ScTlTe3 (space group Cmc21), on the lattice of ScInTe3
functional: r²SCAN+D3(BJ)
mean distance to the nearest neighbour: 2.860 Å
mean distance from the Tl site to its 4 nearest neighbours: 2.866 Å

tetragonal Zr₃GeO₈ (space group #121), shear strain of +1.5% between the [001] and [110] directions
functional: DFT-r2SCAN
calculated band gap: 4.60 eV

tetradymite-type Hf2PTe2 (space group R-3m)
functional: BEEF-vdW
volume: 25.6 Å³ per atom

trigonal BaLaZn₂Si₂ (space group #164), (0001) biaxial strain, ε = +2%
functional: DFT-PBEsol
volume: 24.3 Å³ per atom

tetragonal BiTaO₄ (space group #88)
functional: DFT-HSE06
formation energy: -2.22 eV per atom

monoclinic Mg₂La₂CuAgP₄ (space group #8)
functional: RS-DDH+SOC
calculated band gap: 1.04 eV

rhombohedral Zn₂SeTe (space group #160)
functional: DFT-r2SCAN
calculated band gap: 1.04 eV
measured: ZnSe0.5Te0.5 (alloy, F-43m): band gap 2.3 eV

L21 NbCo₂Al, shear strain of +4.5% between the [001] and [110] directions
functional: PBEsol+DMFT
largest lasting moment of a d shell in the paramagnet: 0.559 μB
largest instantaneous moment of a d shell: 1.708 μB
mass enhancement of the quasiparticles: 2.038

trigonal Ag₅Cu (space group #164)
functional: DFT-r2SCAN
resistivity from phonons at 300 K (in the basal plane): 2.912 μΩ cm
resistivity from phonons at 300 K (along c): 3.194 μΩ cm
electron-phonon coupling constant λ: 0.233
electrons' mean free path at 300 K: 30.28 nm

orthorhombic GaAl₂N₃ (space group #71)
functional: DFT-r2SCAN
volume: 8.6 Å³ per atom

GaSb
functional: DFT-PBEsol
remark: without LO-TO splitting
highest zone-center phonon: 220 cm⁻¹
measured: highest zone-centre phonon 226 cm⁻¹ (by Raman scattering, on a bulk sample)

trigonal CaEr₂S₃ (space group #164)
functional: DFT (LDA)
magnetic moment: 0.86 μB per atom

Ga4BP5 (space group R3m)
functional: DFT-PBEsol
hole mass (harmonic mean over directions): 0.224 m_e

CsKTeBr4I2 (space group I-4m2)
functional: DFT-PBEsol
hole mass (harmonic mean over directions): 0.955 m_e
highest zone-centre vibration of the computed cell: 190.1 cm⁻¹

Ba2CdCu (space group R3m)
functional: TPSS
calculated band gap: 0.00 eV

tetragonal NaLiIn₂Te₄ (space group #82)
functional: DFT-PBEsol
electron effective mass: 0.20 electron masses

tetragonal Rb₂MgCdAs₂ (space group #115)
functional: PET-OMAD-S (machine-learned potential)
lowest optical phonon at the zone centre (negative if imaginary): 68.52 cm⁻¹

tetragonal CuInSiSe₄ (space group #82)
functional: DFT-r2SCAN
formation energy: -0.54 eV per atom

Ca2Cu4Te3Se (space group Cm)
functional: DFT-PBEsol
lowest optical phonon at the zone centre (negative if imaginary): 38.32 cm⁻¹

tetragonal NbRhIr₂ (space group #123), in the NbRhCo₂ lattice
functional: SevenNet-l3i5 (machine-learned potential)
lowest optical phonon at the zone centre (negative if imaginary): 112.0 cm⁻¹

hexagonal Ti₅Ta (space group #189)
functional: DFT-PBEsol
formation energy: 0.06 eV per atom

hexagonal SrCu₃Zn₂ (space group #191)
functional: DFT-PBEsol
phonon-limited resistivity at 300 K: 8.4 μΩ cm

hcp Au (space group #194)
functional: optB86b-vdW
volume: 17.5 Å³ per atom
measured: volume 17.77 Å³/atom (diffraction)

ScIn4GaN6 (space group C2/m)
functional: PET-OMAD-S (machine-learned potential)
remark: without LO-TO splitting
highest zone-center phonon: 582 cm⁻¹